## CuPtF₆ [P1̄, no. 2]
DFT (r2SCAN) results
ρ: 6.38 g cm⁻³
E_hull (compound itself excluded from the hull): -69 meV/atom
cohesion energy: 3.51 eV atom⁻¹

## Cu₂HgSnSeS₃ [Cm, no. 8]
optB86b-vdW results
magnetization M: 0.0 μ_B/atom

## CuHgSI [Pna2₁, no. 33]
hybrid DFT (HSE06) results
NMOS DIBL: 83 mV/V
electron mobility along the channel: 82.7 cm² V⁻¹ s⁻¹
POP scattering rate for electrons in the channel: 100.8 per ps
SS (nFET): 75 mV per decade

## NdCuO₂ [R3̄m, no. 166]
DFT (r2SCAN) results
cell volume per atom: 17 Å3/atom
experiment: volume 16.99 Å³/atom (diffraction)

## Pt3Sb2 [Ibam]
DFT (r2SCAN) results
quadrupole coupling eQV_zz of ¹²¹Sb: 5.68 mm/s

## ordered ZnSe₀.₈S₀.₂ [R3m, no. 160]
r2SCAN+rVV10 results
BTE-calculated LTC along the a axis at 300 K using r2SCAN: 15.99 W/m-K
κ_L along b at 300 K (r2SCAN, phonon BTE): 15.99 W/m-K
c-axis phonon thermal conductivity κ_ph at T = 300 K (Boltzmann transport equation, r²SCAN meta-GGA): 13.65 W/m-K
Λ_50 at 300 K (phonon BTE, r2SCAN): 247.0 nm
average lattice thermal conductivity κ_L at 300 K without isotope scattering (Boltzmann transport equation, r2SCAN): 15.83 W/m-K
four-phonon contribution to the total scattering rate of heat-carrying phonons at 300 K (BTE, r2SCAN): 14.0 %

## DyCu₄Zn₂ [I4/mmm, no. 139]
isotropic Eliashberg theory in r2SCAN results
T_c (iso. Eliashberg, r2SCAN): 0.3 K

## NbFeB [P6̄2m, no. 189]
DFT (r2SCAN) results
v_F (rms): 2.22 10⁵ m/s
plasma energy along the a direction: 1.79 eV
plasma frequency ω_p along b: 1.79 eV
ω_p,c: 2.89 eV